DFT results

- TaNb4N5 (I4/m): DFT (PBE) density of states within about 0.2 eV of the Fermi level 0.368 states/eV per atom
- Au2Ag (010) surface (Immm), film 6.1 angstroms in thickness: EAM (force field) surface energy 1.04 J/m2
- SnIn5 (R32), (0001) biaxial strain, ε_∥ = +2%: DFT (PBEsol) lattice constant a 5.919 Å, lattice constant c 15.58 Å
- ordered Hf0.5Ti0.5Ge (Amm2): DFT (PBE) formation energy -0.46 eV/atom
- Hf8C5 (R-3m): DFT (PBE) lattice constant a 6.571 Å, lattice constant c 16.02 Å
- AlBNP (P3m1): rev-vdW-DF2 calculated smallest direct gap 1.414 eV
- GeSSe (P3m1): MACE-MPA-0+D3(BJ) (machine-learned potential) elastic constant C44 6.92 GPa, Poisson's ratio (Hill average) 0.311
- ordered Mg0.5Zn0.5O (Cm), nickel incorporated on the zinc sublattice (site 1 of 4), doped with 12.5% nickel: DFT (PBEsol) net spin moment of the cell 1.999 μB, largest spin moment on one atom 1.537 μB
- Zr2SrBaO6 (I-42m): DFT (PBE) lattice constant a 5.888 Å, lattice constant c 8.454 Å, density 5.703 g/cm³, mean distance to the nearest neighbour 2.237 Å, shortest distance between two atoms 2.114 Å
- TiN (titanium nitride), (110) surface plane, film 7.4 angstroms in thickness: WC work function 2.86 eV [expt.: TiN (Fm-3m): work function = 3.74 eV]
- WTiO5 (Pmn2_1): PET-OMAD-S (machine-learned potential) shear modulus (Hill average) 51.79 GPa, Young's modulus (Hill average) 139.1 GPa
- MgSiO3 (magnesium metasilicate) (C2/m), (100) surface plane, film 5.2 angstroms in thickness: rigid-ion Morse (force field) surface energy 1.17 J/m2
- NbTa3As4P4 (Cm): DFT-LDA density of states within about 0.4 eV of the Fermi level 0.128 states/eV per atom
- Si3Ge5 (P-43m), neutral Ge vacancy (next to 4 Ge), 32-atom cell, Si-rich: MACE-MPA-0 (machine-learned potential) formation energy 2.09 eV
- Zr5HfN6 (Pmmm): DFT (PBEsol) density of states within about 0.4 eV of the Fermi level 0.307 states/eV per atom
- CdMg2O3 (010) surface (Immm), film 9.0 angstroms in thickness: MACE-MPA-0 (machine-learned potential) surface energy 0.55 J/m2
- ordered Si0.5Ge0.5O2 (Pnc2), vanadium incorporated on the germanium sublattice, site fraction 1/4: DFT (PBE) calculated widest gap near the Fermi level 1.402 eV, calculated gap between filled and empty levels 0.241 eV
- Ge3SSeTe (010) surface (Cm), film 8.0 angstroms in thickness: r2SCAN meta-GGA calculated smallest direct gap 1.076 eV
- Ge5C (P-1), neutral germanium vacancy defect (site 2 of 5), 24 atoms per supercell: DFT (PBE) density of states within about 0.4 eV of the Fermi level 0.230 states/eV per atom
- Mg2Sr Laves phase (10-10) surface, film 16.8 angstroms in thickness: DFT (PBE) mean distance to the nearest neighbour 3.331 Å, distance between the film's outermost nuclei 15.05 Å, shortest distance between two atoms 3.135 Å
- Pb2Cs2BrCl5 (I4/mmm): DFT (PBEsol) calculated band gap 1.59 eV
- Sn2Hf4SiGeO16 (P-4m2): DFT (PBE) electron effective mass 0.50 m_e
- GaP (gallium phosphide), (110) surface plane, film 3.9 angstroms in thickness: DFT-LDA electron affinity 3.98 eV [expt.: electron affinity = 3.74 eV ((110) face, photoemission ionisation energy less the band gap)]
- VLuAs2Cl2 (Pm): PBE+D3(BJ) mean spacing of the layers 6.135 Å
- Pd3Na (100) surface (I4/mmm), film 3.9 angstroms in thickness: DFT (PBE) work function 3.35 eV
- Ga3Ta12Ge (Fm-3): DFT-LDA calculated band gap 0.00 eV
- Pb2SSe (P4/mmm), (110) surface, 9.0 Å film: r2SCAN meta-GGA calculated band gap 1.02 eV [expt.: bulk PbS0.5Se0.5 (alloy, Fm-3m): band gap = 0.33 eV (300 K)]
- InGaSSe (P3m1), neutral Se vacancy (next to 3 Ga), 32-atom cell: PBE+D3(BJ) mean outward shift of the defect site's first shell of neighbours -0.169 Å, largest shift of a host atom 0.171 Å
- PdCeMg (P-62m), indium incorporated on the palladium sublattice (9-fold site), site fraction 1/9: DFT (PBEsol) substitution energy 1.10 eV
- BiSbSeTe2 (R3m): optB88-vdW formation energy -0.24 eV/atom
- Sb2SSeTe (010) surface (P2_1/m), film 4.1 angstroms in thickness: DFT (PBE) ionization potential 5.13 eV
- ordered Ta0.5Nb0.5C (R-3m), tungsten incorporated on the niobium sublattice, site fraction 1/7: r2SCAN+rVV10 density of states within about 0.4 eV of the Fermi level 0.329 states/eV per atom